Simulation summary

ordered TlCl₀.₅Br₀.₅ (P4/mmm); DFT (LDA) (remark: without LO-TO splitting); highest zone-center phonon 92 cm-1
RuTl₃F₆ (Fm3̄m); SevenNet-l3i5 (machine-learned potential) (remark: without LO-TO splitting); highest zone-center phonon 467 cm-1
ordered Mg₀.₅Zn₀.₅Se (P3m1), (0001) plane strained biaxially by +1.6%, remaining dimensions unchanged; PET-MAD-S 1.6 (machine-learned potential) (remark: without LO-TO splitting); highest zone-center phonon 282 cm-1
ordered Cd₀.₂₅Zn₀.₇₅O (Amm2), +4.5% equibiaxial strain in (001); DFT-PBE (remark: without LO-TO splitting); highest zone-center phonon 495 cm-1
MoAg (P4/mmm); PET-OMat-S (machine-learned potential) (remark: without LO-TO splitting); highest zone-center phonon 198 cm-1
LiInO (P4/mmm), -1.5% equibiaxial strain in (001); DFT-PBEsol (remark: without LO-TO splitting); highest zone-center phonon 373 cm-1
AsSbI6, sheet; DFT-PBEsol (remark: without LO-TO splitting); highest zone-center phonon 199 cm-1
zinc-blende ZnTe, (001) plane strained biaxially by +1.5%, remaining dimensions unchanged; DFT-PBE (remark: without LO-TO splitting); highest zone-center phonon 161 cm-1 [lab value: unstrained ZnTe (F-43m): highest zone-centre phonon 176.8 cm⁻¹ (inelastic neutron scattering at room temperature)]
CuIn2 (Fm-3m); AM05 (remark: without LO-TO splitting); highest zone-center phonon 169 cm-1
aluminium hydride (R3̄c), ε_[0001] = +1%, uniaxial; DFT (r2SCAN) (remark: without LO-TO splitting); highest zone-center phonon 2049 cm-1
RuNi3Ge2Si2 (Pm); MACE-MPA-0 (machine-learned potential) (remark: without LO-TO splitting); highest zone-center phonon 372 cm-1
ferroelectric LiTaO3 (R3c), +2.4% biaxial strain in the (0001) plane, other dimensions held; SevenNet-l3i5+D3(BJ) (machine-learned potential) (remark: without LO-TO splitting); highest zone-center phonon 890 cm-1
2H delafossite copper(I) aluminate; optB88-vdW (remark: without LO-TO splitting); highest zone-center phonon 828 cm-1 [lab value: CuAlO2 (rhombohedral delafossite, R-3m): highest zone-centre phonon 767.2 cm⁻¹ (Raman spectroscopy)]
Al₂PBi (R3̄m); revPBE+D3(BJ) (remark: without LO-TO splitting); highest zone-center phonon 317 cm-1
Cd₂SrSb₂ (P3̄m1); SevenNet-0 (machine-learned potential) (remark: without LO-TO splitting); highest zone-center phonon 122 cm-1
germanous chloride, 2D sheet; DFT (r2SCAN) (remark: without LO-TO splitting); highest zone-center phonon 267 cm-1
ordered Hf₀.₅Zr₀.₅S₂ (I4̄m2); PET-OMat-S (machine-learned potential) (remark: without LO-TO splitting); highest zone-center phonon 323 cm-1
BaCd2P2 (P-3m1), -2.4% biaxial strain in the (0001) plane, other dimensions held; DFT-PBE (remark: without LO-TO splitting); highest zone-center phonon 256 cm-1 [lab value: unstrained BaCd2P2 (P-3m1): highest zone-centre phonon 262 cm⁻¹ (powder, Raman)]
AlIn₅Sb₄As₂ (Cm); PET-OMAD-S (machine-learned potential) (remark: without LO-TO splitting); highest zone-center phonon 298 cm-1
ZrPb₂GeO₆ (Amm2), -3.6% equibiaxial strain in (100); DFT (r2SCAN) (remark: without LO-TO splitting); highest zone-center phonon 727 cm-1
ZnCdSeTe (Pmm2), -1% equibiaxial strain in (001); Stillinger-Weber (force field) (remark: without LO-TO splitting); highest zone-center phonon 306 cm-1
tetrataenite (NiFe); EAM (force field) (remark: without LO-TO splitting); highest zone-center phonon 512 cm-1
SnTiBa₂O₆ (Fm3̄m), at the lattice parameters of Ba₂ZrSnO₆; DFT-PBEsol (remark: without LO-TO splitting); highest zone-center phonon 656 cm-1
α-cristobalite silicon(IV) oxide (P4₁2₁2); DFT-PBE (remark: without LO-TO splitting); highest zone-center phonon 1173 cm-1 [lab value: highest zone-centre phonon 1196 cm⁻¹ (powder, infrared spectroscopy)]